First-principles data

Task: estimate the DFT (PBE) result for CoNi4Si10 in I4/mmm.
Answer: volume 13 Å³ per atom

Q: What does hybrid DFT (HSE06) give for an atomically thin sheet of CdSnBr6 (cell parameters taken from ZnSnBr6)?
A: The ionization potential is 8.0 eV.

Q: What does DFT (PBE) give for RuNiGa2 in P4/mmm, tetragonal (at p = 6 GPa)?
A: The volume is 13 Å³ per atom.

Q: What does DFT (LDA) give for TaMo3S8 in Imm2, orthorhombic (biaxially strained by +3% in the (010) plane)?
A: The density of states within about 0.4 eV of the Fermi level is 0.265 states/eV per atom, the energy relative to the unstrained cell is 26.21 meV/atom and the mean in-plane stress, positive in tension is 7.853 GPa.

Q: What does DFT (PBEsol) give for Al5BP6 in Cm, monoclinic?
A: The hole mass (harmonic mean over directions) is 0.354 m_e, the shear modulus (Hill average) is 53.20 GPa and the Young's modulus (Hill average) is 134.4 GPa.

Q: What does PET-OMAD-S (machine-learned potential) give for SnSi3 in R3m (+1.5% biaxial strain in the (0001) plane)?
A: The energy relative to the unstrained cell is 4.686 meV/atom and the mean in-plane stress, positive in tension is 2.086 GPa.

Q: What does DFT (PBEsol) give for MgMnSb2 in P4/nmm, tetragonal?
A: The net magnetic moment is 0.0 μB per atom.

Task: estimate the DFT (PBEsol) result for Co4NiSi10 in Immm, orthorhombic.
Answer: density of states within about 0.4 eV of the Fermi level 0.278 states/eV per atom

Q: What does PBE+U give for HfTi2GeO8 in Imm2, orthorhombic?
A: The theoretical band gap is 1.7 eV.

Task: estimate the SevenNet-l3i5 (machine-learned potential) result for YCd4PO4 in P4/mmm, tetragonal.
Answer: formation energy -1.3 eV per atom

Task: estimate the DFT (PBEsol) result for W3MoO12 in I4mm (-3% biaxial strain in the (001) plane).
Answer: strain normal to the (001) plane 3.741 %

Task: estimate the DFT (PBE) result for CeO2 in P42/mnm.
Answer: density 5.946 g/cm³, mean distance to the nearest neighbour 2.269 Å, lattice constant a 5.148 Å, lattice constant c 3.627 Å and shortest distance from Ce to another atom 2.269 Å
When CeO2 (cubic, Fm-3m) is measured, the density is 7.13 g/cm³ (polycrystal, 294 K).

Q: What does rSCAN give for SrRuPt in Imma?
A: The density of states within about 0.2 eV of the Fermi level is 0.640 states/eV per atom.

Q: What does DFT (r2SCAN) give for B2NSb in R3m, rhombohedral?
A: The density of states within about 0.2 eV of the Fermi level is 0.180 states/eV per atom and the mean Fermi velocity is 4.132 10⁵ m/s.

Task: estimate the DFT (PBEsol) result for Hf4WSi5 in R-3m, rhombohedral (at p = 12 GPa).
Answer: change in volume -7.148 %

Q: What does DFT (PBEsol) give for Fe2Co3Ni3 in P-4m2, tetragonal (biaxially strained by -2.4% in the (001) plane)?
A: The lattice constant a is 3.421 Å, the lattice constant c is 7.083 Å, the density is 9.307 g/cm³, the mean distance to the nearest neighbour is 2.419 Å, the shortest distance from Co to its first shell of neighbours is 2.419 Å and the longest distance from Co to its first shell of neighbours is 2.468 Å.

Q: What does SevenNet-0 (machine-learned potential) give for alpha-zirconium (remark: without LO-TO splitting)?
A: The highest zone-center phonon frequency is 100 cm⁻¹.

Q: What does r²SCAN+rVV10 give for Ga2AlNP2 in Imm2?
A: The hole mass (harmonic mean over directions) is 0.256 m_e.

Q: What does hybrid DFT (HSE06) give for YGa2N3 in P-3m1?
A: The theoretical band gap is 2.3 eV.

Q: What does DFT (PBE) give for Sr2TiSnO6 in Fm-3m, cubic?
A: The lattice constant a is 8.045 Å, the density is 5.586 g/cm³, the mean distance to the nearest neighbour is 2.151 Å, the shortest distance from O to its first shell of neighbours is 1.966 Å and the longest distance from O to its first shell of neighbours is 2.056 Å.

Task: estimate the DFT (PBE) result for Ce3TiO8 in P4/mmm, tetragonal.
Answer: formation energy -3.2 eV per atom

Q: What does DFT (PBEsol) give for La3Pb7 in Cmmm, orthorhombic?
A: The theoretical band gap is 0.0 eV.

Q: What does SevenNet-l3i5+D3(BJ) (machine-learned potential) give for SiCO4 in Cmmm, orthorhombic (remark: doubtful: it relaxed to a cell whose proportions differ from the given one's by over 8%)?
A: The lowest optical phonon at the zone centre (negative if imaginary) is -176.2 cm⁻¹.

Q: What does GFN1-xTB (tight binding) give for In5AlN6 in P31m, trigonal?
A: The elastic constant C44 is 25.66 GPa, the Poisson's ratio (Hill average) is 0.325, the Vickers hardness (empirical estimate) is 4.756 GPa, the longitudinal speed of sound in a polycrystal is 4.593 km/s, the transverse speed of sound in a polycrystal is 2.340 km/s and the elastic Debye temperature is 306.8 K.

Q: What does WC give for tin dioxide in P3221, trigonal?
A: The theoretical band gap is 1.7 eV.
Experimentally, SnO2 (P42/mnm) has a band gap of 3.6 eV (n-type).

Q: What does PBE0@PBE give for SnSSe in P-3m1, trigonal (biaxially strained by -2.4% in the (0001) plane)?
A: The theoretical band gap is 2.0 eV.
Experimentally, SnSSe (alloy, P-3m1) has a band gap of 1.59 eV (nanostructure, diffuse reflectance).

Q: What does MACE-MPA-0 (machine-learned potential) give for K2HI in P4/mmm (at 1 GPa)?
A: The volume is 29 Å³ per atom.

Task: estimate the PET-OMAD-S (machine-learned potential) result for GaAlSb2 in Cm.
Answer: bulk modulus 57 GPa

Task: estimate the LAK result for double perovskite BYNO (biaxially strained by -1% in the (111) plane).
Answer: volume 16 Å³ per atom
As measured, unstrained Ba2YNbO6 (Fm-3m) has a volume of 14.99 Å³/atom (diffraction).

Task: estimate the DFT (PBEsol) result for Ba2RuPbO6 in P4/mmm, tetragonal (uniaxial [100] strain of +1.2%).
Answer: lattice constant c 8.390 Å, density 7.647 g/cm³, mean distance to the nearest neighbour 2.195 Å, shortest distance from Ba to its first shell of neighbours 2.872 Å, longest distance from Ba to its first shell of neighbours 3.060 Å and mean transverse strain -0.281 %

Q: What does DFT (LDA) give for HfMoN2 in P-6m2, hexagonal?
A: The density of states within about 0.2 eV of the Fermi level is 0.284 states/eV per atom and the mean Fermi velocity is 2.395 10⁵ m/s.

Q: What does DFT (r2SCAN) give for BaSrHf2O6 in P4/mmm (+3% biaxial strain in the (001) plane)?
A: The mean in-plane stress, positive in tension is 10.38 GPa.